Simulation summary

When CaC2N2Se2 in C2/c (+1.2% uniaxial strain along [010]) is calculated with HSE06+BSE, the binding energy of the lowest direct exciton is 1.021 eV and the refractive index at 589 nm with excitons is 2.192.

We ran DFT (LDA) on Cr2W in Fd-3m, cubic (remark: without LO-TO splitting) and found that its top optical phonon is 451 cm⁻¹.

We ran MN12-SX on CsRbAgSb in Ama2 and found that its calculated band gap is 1.3 eV.

We ran DFT-HSE06 on Hf2TiRu3Al6 in Imm2 and found that its calculated band gap is 0.6 eV.

We ran DFT-PBEsol on In2NaRbSi2 in P4mm, tetragonal (at the lattice parameters of KNaIn2Si2) and found that its density of states within about 0.2 eV of the Fermi level is 0.183 states/eV per atom.

We ran r²SCAN+SOC on Sn4SiGe5 in Cm, monoclinic and found that its energy of formation is 0.1 eV per atom.

When alpha-quartz SiO2 in P3_221, trigonal is calculated with DFT (LDA), the volume is 12 Å³ per atom. Experimentally, it has a volume of 12.62 Å³/atom (diffraction).

When AuNiY2C in P4/mmm, tetragonal is calculated with DFT-r2SCAN, the density is 8.117 g/cm³, the mean distance to the nearest neighbour is 2.348 Å, the lattice constant a is 5.001 Å, the lattice constant c is 3.644 Å and the mean distance from the Au site to its 8 nearest neighbours is 3.094 Å.

When Zr2LaCaO6 in R32, rhombohedral is calculated with DFT-PBEsol, the energy of formation is -3.3 eV per atom.

We ran DFT-PBEsol on RhSrGe3 in I4mm, tetragonal (remark: without LO-TO splitting) and found that its top optical phonon is 247 cm⁻¹.

We ran mBEEF on ZnO in F-43m, cubic (-2.4% uniaxial strain parallel to [110]) and found that its energy relative to the unstrained cell is 0.802 meV/atom and its uniaxial stress, positive in tension is -3.394 GPa.

When brownmillerite Sr2In2O5 in Ima2 (+2.4% biaxial strain in the (100) plane, other dimensions held) is calculated with DFT-HSE06, the calculated band gap is 2.2 eV.

We ran WC on MgNaSb in F-43m, cubic and found that its volume is 28 Å³ per atom. As measured, MgNaSb (P4/nmm) has a volume of 27.57 Å³/atom (diffraction).

We ran PET-OMAD-S (machine-learned potential) on LaRbSeTe in R3m, rhombohedral and found that its energy of formation is -1.5 eV per atom.

When K2TaNbO6 in Imm2 is calculated with DFT-HSE06, the calculated band gap is 3.4 eV. Experimentally, KTa0.5Nb0.5O3 (alloy) has a band gap of 3.6 eV.

When SrSiO3 in Pm-3m, cubic is calculated with DFT-PBEsol, the energy of formation is -2.9 eV per atom. Experimentally, SrSiO3 (C2/c) has a formation enthalpy of -371.2 kcal/mol (single crystal, 298 K).

We ran PET-OMAD-S (machine-learned potential) on Ta2O5 in Pmmn, orthorhombic (-1.5% uniaxial strain parallel to [010]) and found that its volume is 14 Å³ per atom. When unstrained Ta2O5 (Pmmm) is measured, the volume is 12.73 Å³/atom (diffraction).

When Zn2NbTi in P4/mmm, tetragonal (+2% uniaxial strain parallel to [100]) is calculated with DFT-HSE06, the lowest optical phonon at the zone centre (negative if imaginary) is 156.1 cm⁻¹.

When MgK2C2O6 in R-3m, rhombohedral is calculated with GW (G₀W₀@PBEsol), the calculated smallest direct gap is 7.354 eV.

When Sc2GeSnO6 in R3 is calculated with DFT-HSE06, the calculated band gap is 3.2 eV.

When Mg6HgS6Se in R3m is calculated with r²SCAN+rVV10, the calculated smallest direct gap is 1.663 eV.

We ran DFT-r2SCAN on AgSi2P3 in Imm2, orthorhombic and found that its lowest optical phonon at the zone centre (negative if imaginary) is 54.77 cm⁻¹.

We ran HSE06+D3 on TeBr3 in Cm, monoclinic (external pressure of 1.5 GPa) and found that its volume is 32 Å³ per atom.

When NiRhSb in P4/nmm, tetragonal is calculated with DFT-PBEsol, the resistivity at 300 K is 14 μΩ cm.